Calculated properties

epsilon-Ag$_3$Sn (No. 59), +2% biaxial strain in (001), no Poisson relaxation by HSE => density of states within about 0.2 eV of the Fermi level 0.214 states/eV per atom, energy relative to the unstrained cell 8.256 meV/atom, mean in-plane stress, positive in tension 3.182 GPa
Mg$_2$HfZrN$_4$ (No. 10) by HSE => lattice constant a 5.435 Å, lattice constant b 3.193 Å, lattice constant c 5.530 Å, density 6.886 g/cm³, mean distance to the nearest neighbour 2.221 Å, β of the conventional cell 109.8 °
Sb4Se4BrCl3 (P3m1), -1.2% uniaxial strain along [1-100] by DFT-LDA => calculated band gap 0.82 eV
V$_7$Cr (No. 139), +1.5% biaxial strain parallel to (001) by r2SCAN-L => density of states within about 0.2 eV of the Fermi level 1.667 states/eV per atom, energy relative to the unstrained cell 4.948 meV/atom, mean in-plane stress, positive in tension 3.932 GPa
LiAl2NbO6 (R3) by r²SCAN => mean electron effective mass 2.50 electron masses
TiTe$_2$ (No. 160) by DFT-LDA => volume 25.2 Å³ per atom [measured: TiTe2 (P-3m1): volume = 26.76 Å³/atom (diffraction)]
ZrSe$_2$I$_2$ (No. 12) by evGW@r2SCAN => calculated smallest direct gap 2.613 eV
AlSb (No. 194), -2% biaxial strain parallel to (0001) by WC => density of states within about 0.2 eV of the Fermi level 0.396 states/eV per atom, mean Fermi velocity 7.624 10⁵ m/s
In$_3$Al$_2$AsSb$_4$ (No. 160) by r²SCAN => formation energy -0.28 eV per atom
HfRuN (No. 129) by r²SCAN => volume 12.5 Å³ per atom
Na$_2$In$_2$OSe$_3$ (No. 5) by GGA-PBEsol (remark: without LO-TO splitting) => highest zone-center phonon frequency 514 cm⁻¹
HgZn5S3Te3 (P3m1) by HSE => calculated band gap 0.20 eV
Co$_2$STe (No. 115) by PET-OMat-S (machine-learned potential) => volume 18.1 Å³ per atom
BaCdOSe (No. 186), +0.75% biaxial strain parallel to (0001) by SevenNet-0 (machine-learned potential) => volume 26.7 Å³ per atom
BiInSb$_2$Te$_6$ (No. 44) by r²SCAN => volume 32.4 Å³ per atom
Rh$_2$Ga$_2$Ge (No. 164) by GGA-PBEsol => formation energy -0.51 eV per atom
CdHg$_2$Te$_3$ (No. 36) by r2SCAN0 => volume 34.7 Å³ per atom
ZrGeO$_4$ (No. 88) by HSE => calculated band gap 5.80 eV
BiInO$_3$ (No. 8) by r²SCAN => formation energy -1.50 eV per atom
BeZnSnSiP$_4$ (No. 82), cell parameters taken from BeCdSnSiP$_4$ by GLLB-SC => calculated smallest direct gap 2.212 eV
B2 PdCu (No. 221), -1.5% biaxial strain in (111), no Poisson relaxation by HSE (remark: without LO-TO splitting) => highest zone-center phonon frequency 227 cm⁻¹
AsOF (No. 2), at a pressure of 2 GPa by SevenNet-l3i5+D3(BJ) (machine-learned potential) => volume 14.0 Å³ per atom
cubic Laves phase TaCr$_2$, +0.75% biaxial strain parallel to (111) by HSE => calculated band gap 0.00 eV
RbAlBr$_3$Cl$_3$ (No. 1) by GGA-PBEsol (remark: doubtful) => mean electron effective mass 1.51 electron masses